Computed values

[r2SCAN+rVV10] TiSnS3 (R-3): net magnetization = 0.0 μB/atom
[r2SCAN+D4] zircon (ZrSiO₄): net magnetization = 0.0 μB/atom
[r2SCAN+U] MnF3 (P3121): cell volume per atom = 14 A^3/atom [observed: MnF3 (C2/c): volume = 12.55 Å³/atom (diffraction)]
[r2SCAN] hexagonal Zr₂MnFe₃ (P6₃/mmc, No. 194): crystallographic density Dx = 7.34 g/cc, energy relative to the most stable decomposition products = 23 meV atom⁻¹, E_coh = 4.94 eV per atom, electronic density of states at the Fermi level N(EF) = 0.38 per eV per atom
[HSE06] Na2Ni3S4 (Fmmm): calculated bandgap energy = 1.7 eV
[HSE06] monoclinic BaPH (P2₁/m, No. 11): calculated min. direct gap = 1.44 eV
[r2SCANh] monoclinic LiBeB₃N₄ (Cm, No. 8): calculated min. direct gap = 5.08 eV, crystallographic density Dx = 1.99 g/cc
[HSEsol] tetragonal Cs₂Hg₆S₇ (P4₂nm, No. 102): formation energy per atom = -0.5 eV per atom